Calculated properties

compound & space group & system & experiment & functional & remark & result \\
\hline
α-Cd$_3$As$_2$ & I4$_1$/acd & - & optical gap 0.08 eV (5 K, infrared reflectivity) & r2SCAN0 & - & calculated band gap 0.86 eV \\
antifluorite K$_2$Se & - & - & formation enthalpy -373 kJ/mol (CaF2 structure (C1), 298 K) & optB88-vdW & - & formation energy from the elements -1.21 eV/atom \\
α-Fe$_2$O$_3$ & R$\bar{3}$c & - & shear modulus 91 GPa (hematite, 298 K, isotropic average), Young's modulus 228 GPa (298 K), Poisson's ratio 0.311 (298 K), C11 355.9 GPa (single crystal, 298 K, ultrasonic) & PBE & - & polycrystalline shear modulus G 68.4 GPa; polycrystalline Young's modulus E 181 GPa; Poisson coefficient ν in the isotropic approximation 0.323; stiffness matrix element C11 282 GPa; stiffness matrix element C12 136 GPa; stiffness matrix element C13 111 GPa \\
C15 YFe$_2$ & Fd$\bar{3}$m & - & - & r2SCAN+rVV10 & - & volume 16.4 Å3/atom \\
LiNb$_3$O$_8$ & P2$_1$/c & - & - & r2SCANh & of the electrons alone, at long wavelengths & refractive index 2.21; Δn 0.0982 \\
cubic SrF$_2$ & Fm$\bar{3}$m & with r2SCAN cell and atomic positions & electronic permittivity 2.07 (fluorite, 80 K) & HSE06 & on the structure from r²SCAN & ion-clamped dielectric constant 2.10 \\
spinel HgCr$_2$Se$_4$ & - & - & band gap 0.84 eV (spinel, 300 K, optical measurements) & HSEsol & - & calculated band gap 0.34 eV \\
Mg$_2$GeSe$_4$ & Pnma & - & band gap 2.02 eV (orthorhombic, single crystal) & r2SCAN+D3 & - & calculated band gap 1.85 eV \\
Rh$_2$VSn & I4/mmm & - & - & PBE0 & - & spin moment at the V site 2.05 μ_B \\
Ta$_2$NiS$_5$ & Cmcm & - & a = 3.415, b = 12.146, c = 15.097 Å (orthorhombic, earlier experimental structure determination, on the paper's own axes) & vdW-DF3-opt2 & - & lattice parameter a 3.385 Å; cell parameter along the b axis 12.096 Å; c 15.069 Å \\
fergusonite SmNbO$_4$ & - & - & static permittivity 18.8 (ceramic, microwave frequency (GHz)) & r2SCAN0 & - & static dielectric constant κ 18.9 \\
sillenite-type Bi$_{12}$TiO$_{20}$ & - & with r2SCAN cell and atomic positions & band gap 3.1 eV (optical absorption edge) & r2SCAN0 & - & calculated band gap 4.52 eV \\
half-Heusler LiZnN & - & - & a = 4.89 Å (C1 type, ordered) & PBE & - & lattice parameter a 4.920 Å \\
CrOCl & Pmmn & - & - & r2SCAN0 & - & stiffness matrix element C33 14.2 GPa; stiffness matrix element C44 5.2 GPa; stiffness matrix element C66 66.5 GPa \\
Heusler Ni2TiGa & Fm-3m & - & a = 5.88 Å (diffraction) & r2SCAN+rVV10 & - & lattice parameter a 5.815 Å \\
Ti5Si3 & P63/mcm & - & volume 15.57 Å³/atom (diffraction) & optB86b-vdW & - & volume 15.3 Å3/atom \\